SevenNet-0 (machine-learned potential) gives Ti2VCN2 in P-3m1, trigonal a cell volume per atom of 9.6 A^3/atom.
DFT-PBEsol predicts that SbGaAlN3 in Cc, monoclinic has a cell volume per atom of 13.2 A^3/atom.
SevenNet-l3i5 (machine-learned potential) predicts that Sr2ScTaO6 in Pmm2, orthorhombic has a cell volume per atom of 13.7 A^3/atom.
SevenNet-l3i5 (machine-learned potential) predicts that Co3Ni2Si10 in Immm, orthorhombic (-1% biaxial strain parallel to (100)) has a cell volume per atom of 12.8 A^3/atom.
DFT-PBEsol predicts that Cu3Al2 in C2/m, monoclinic (+1% biaxial strain parallel to (001)) has a cell volume per atom of 12.8 A^3/atom.
DFT-PBE predicts that cubic spinel cadmium indate (+1.6% biaxial strain parallel to (001)) has a cell volume per atom of 14.7 A^3/atom. Measurements on unstrained CdIn2O4 (Fd-3m) find a volume of 13.75 Å³/atom (diffraction).
DFT-PBEsol predicts that Ti7NiSi8 in Cm, monoclinic (+0.8% biaxial strain parallel to (100)) has a cell volume per atom of 14.4 A^3/atom.
DFT-PBEsol gives W2TeMoO12 in Pmmm, orthorhombic (under 3 GPa pressure) a cell volume per atom of 13.5 A^3/atom.
DFT-PBE gives MgZnO2 in P-4m2, tetragonal a cell volume per atom of 12.3 A^3/atom.
PET-OMat-S (machine-learned potential) gives rock-salt CsBr in Fm-3m a cell volume per atom of 50.6 A^3/atom.
PBEsol+D3 predicts that SrBiO2I in Cmcm, orthorhombic (uniaxially strained by -0.5% along [100]) has a cell volume per atom of 21.9 A^3/atom. Measurements on unstrained SrBiO2I (Cmcm) find a volume of 22.80 Å³/atom (diffraction).
DFT-PBEsol gives SnGeSi2O8 in Cmm2 (-2% biaxial strain in the (001) plane) a cell volume per atom of 9.0 A^3/atom.
SevenNet-l3i5 (machine-learned potential) predicts that Pb2Zr2SSe5 in Amm2, orthorhombic has a cell volume per atom of 30.5 A^3/atom.
DFT (LDA) gives L12 TaIr3 in Pm-3m a cell volume per atom of 14.3 A^3/atom. Experiment gives it a volume of 14.67 Å³/atom (diffraction).
PET-OMAD-S (machine-learned potential) predicts that Mg2CdO3 in C2/m, monoclinic (-0.75% biaxial strain parallel to (100)) has a cell volume per atom of 10.6 A^3/atom.
DFT-PBEsol gives wurtzite aluminum nitride a cell volume per atom of 10.5 A^3/atom. In the lab, AlN (P63mc) shows a volume of 10.43 Å³/atom (diffraction).
revTPSS gives GaAl3N4 in P-43m, cubic a cell volume per atom of 10.8 A^3/atom.
PET-MAD-S 1.6 (machine-learned potential) gives RuPd2NiGe2 in P-4m2, tetragonal (+1% biaxial strain parallel to (001)) a cell volume per atom of 14.6 A^3/atom.
PET-OMat-S (machine-learned potential) predicts that MoCuAl in Imma, orthorhombic (under 12 GPa pressure) has a cell volume per atom of 14.2 A^3/atom.
DFT-PBEsol gives GeSiO4 in I41md, tetragonal (uniaxially strained by -1% along [110]) a cell volume per atom of 8.6 A^3/atom.
DFT-PBEsol predicts that MnHg2S3 in I-4m2, tetragonal (+1.5% biaxial strain parallel to (100)) has a cell volume per atom of 23.6 A^3/atom.
DFT-PBEsol predicts that TaNb3N4 in C2 (C2 order with 50% unlike pairs) has a cell volume per atom of 10.6 A^3/atom.
PET-OMAD-S (machine-learned potential) predicts that zinc-blende ZnS in F-43m (-0.8% uniaxial strain along [001]) has a cell volume per atom of 19.2 A^3/atom. Experimentally, unstrained ZnS (F-43m) has a volume of 19.09 Å³/atom (diffraction).
DFT-PBE gives Ga6PNAs3Sb in Cm, monoclinic a cell volume per atom of 21.8 A^3/atom.
rVV10 predicts that ZrPt3S4Se4 in P2/m, monoclinic has a cell volume per atom of 21.7 A^3/atom.
PET-MAD-S 1.6 (machine-learned potential) gives Zn2SSe in P-4m2 (+3% biaxial strain in the (100) plane) a cell volume per atom of 22.0 A^3/atom.
PBE+U gives MnFCl in F-43m (remark: not the ground state) a cell volume per atom of 16.9 A^3/atom.
DFT-PBE gives Cd8S2Se3Te3 in Pmm2, orthorhombic a cell volume per atom of 26.9 A^3/atom.
DFT-PBE gives Ag2CdIn in Pmm2, orthorhombic a cell volume per atom of 20.2 A^3/atom.
DFT-PBEsol predicts that GaAl2As3 in Cm, monoclinic has a cell volume per atom of 23.0 A^3/atom.
CHGNet 0.3.0 (machine-learned potential) gives chalcopyrite AgGaSe2 in I-42d (-3.6% biaxial strain in the (001) plane) a cell volume per atom of 25.6 A^3/atom. In experiments on unstrained AgGaSe2 (I-42d), the volume is 24.26 Å³/atom (diffraction).
DFT-r2SCAN predicts that rutile titanium dioxide (+1% biaxial strain parallel to (001)) has a cell volume per atom of 10.5 A^3/atom. Experimentally, unstrained TiO2 (P42/mnm) has a volume of 10.38 Å³/atom (diffraction).